Simulation summary

We ran PET-OMat-S (machine-learned potential) on LuFeSi (P4/nmm) and found that its θD from the mean sound velocity is 330.0 K.
We ran PBEsol on VFe3 (Pm-3m) (remark: doubtful) and found that its θD from the mean sound velocity is 536.8 K.
When NbAu3 (Pmmn) is calculated with r2SCAN, the θD from the mean sound velocity is 247.8 K.
When Sr2CdGeN (P21/m) is calculated with HSE06, the θD from the mean sound velocity is 270.2 K.
When Al2SSe2 (Cc) is calculated with PBEsol, the θD from the mean sound velocity is 289.4 K.
When Nb2TaVGe2 (Immm) is calculated with HSE06, the θD from the mean sound velocity is 381.9 K.
Measurements on HfRhGe (P-62m) find a Debye temperature of 310 K (single crystal, calorimetric, low-temperature specific heat in 1 T). When HfRhGe (Pnma) is calculated with r2SCAN, the θD from the mean sound velocity is 353.9 K.
We ran HSE06 on W2Ru5Cu (Amm2) and found that its θD from the mean sound velocity is 462.9 K.
When Ga3N2As (I-4m2) is calculated with r2SCAN, the θD from the mean sound velocity is 465.6 K.
We ran rVV10 on Na2HCl (P4/mmm) and found that its θD from the mean sound velocity is 379.4 K.
When ZrTaTi6 (Amm2) is calculated with PBEsol, the θD from the mean sound velocity is 288.7 K.
When GaB3NPAs2 (Cm) is calculated with PET-OMAD-S+D3(BJ) (machine-learned potential), the θD from the mean sound velocity is 662.4 K.
We ran PBEsol on Sn3PtS7Te (R3m) and found that its θD from the mean sound velocity is 250.2 K.
When Rb2SCl4Br2 (I4/mmm) is calculated with HSE06, the θD from the mean sound velocity is 153.1 K.
When Mo2NbW5 (Cmmm) (using the Ta2NbW5 cell parameters) is calculated with PBEsol, the θD from the mean sound velocity is 380.4 K.
When Sn2Si11C (Imm2) is calculated with PET-OMat-S (machine-learned potential), the θD from the mean sound velocity is 459.3 K.